Calculated properties

Within GGA-PBEsol, indium monotelluride (InTe) [P6_3/mmc] is found to have a V/N of 36.2 Å^3/atom. Measurements on InTe (Fm-3m) find a volume of 29.22 Å³/atom (diffraction).

Al3B4N7 [Cm] (P = 6 GPa) was studied in rVV10, where its V/N equals 9.9 Å^3/atom.

InGa2P3 [Cmc2_1] (-1% uniaxial strain parallel to [100]) was studied in GGA-PBE, where its V/N equals 22.4 Å^3/atom.

Fe7W [Im-3m] was studied in GGA-PBEsol, where its V/N equals 11.6 Å^3/atom.

Within MACE-MPA-0+D3(BJ) (machine-learned potential), Mg4AlNbO8 [I-4] is found to have a V/N of 12.8 Å^3/atom.

Within PBE+D3(BJ), SbB7N8 [Pmm2] is found to have a V/N of 10.0 Å^3/atom.

Ti2SiTe6 [C2/m] ((001) in-plane biaxial strain of +1%) was studied in PBE+D3(BJ), where its V/N equals 25.9 Å^3/atom.

AuCu7In4 [P-3m1] was studied in GGA-PBEsol, where its V/N equals 15.0 Å^3/atom.

AlLuO3 [P3m1] was studied in MACE-MPA-0 (machine-learned potential), where its V/N equals 12.4 Å^3/atom.

Within PET-OMAD-S (machine-learned potential), HfTiCSi [Pmn2_1] ((001) in-plane biaxial strain of -1.2%) is found to have a V/N of 12.9 Å^3/atom.

Within GGA-PBE, PtNiCu2Al4 [Pmmm] is found to have a V/N of 13.4 Å^3/atom.

Within PET-MAD-S 1.6 (machine-learned potential), HfZr3O8 [P-4m2] (-3% uniaxial strain along [110]) is found to have a V/N of 11.1 Å^3/atom.

Within DFT-LDA, LaYSc2O6 [P-3m1] is found to have a V/N of 13.7 Å^3/atom.

Within PET-OMat-S (machine-learned potential), ordered PbHgS0.5Se1.5 [Pm] is found to have a V/N of 30.2 Å^3/atom.

La5N4P [C2/m] was studied in GGA-PBEsol, where its V/N equals 19.9 Å^3/atom.

IrRhAl2 [P4/mmm] ((001) in-plane biaxial strain of +2%) was studied in r²SCAN, where its V/N equals 13.6 Å^3/atom.

Within PET-OMat-S (machine-learned potential), MnP-type PdSn ((100) in-plane biaxial strain of -1%) is found to have a V/N of 19.8 Å^3/atom. In experiments on unstrained PdSn (Pnma), the volume is 18.74 Å³/atom (diffraction).

Within PET-OMat-S (machine-learned potential), fcc silver is found to have a V/N of 17.9 Å^3/atom. In experiments on it, the volume is 16.87 Å³/atom (diffraction).

SnWO5 [Pmc2_1] ((100) in-plane biaxial strain of -0.8%) was studied in GGA-PBE, where its V/N equals 17.8 Å^3/atom.

BaCdBiF [P4/nmm] was studied in GGA-PBEsol, where its V/N equals 25.8 Å^3/atom.

In4PAsSb2 [R3m] (-0.5% biaxial strain in the (0001) plane) was studied in GGA-PBE, where its V/N equals 31.9 Å^3/atom.

otavite (cadmium carbonate) [R-3c] was studied in PET-OMat-S (machine-learned potential), where its V/N equals 12.1 Å^3/atom. In experiments on it, the volume is 11.39 Å³/atom (diffraction).

Within GGA-PBE, B1 magnesium oxide (P = 10 GPa) is found to have a V/N of 9.0 Å^3/atom. Measurements on MgO (Fm-3m) at ambient pressure find a volume of 9.35 Å³/atom (300 K, diffraction).

Within PET-MAD-S 1.6 (machine-learned potential), GaAl2P3 [I-4m2] is found to have a V/N of 20.4 Å^3/atom.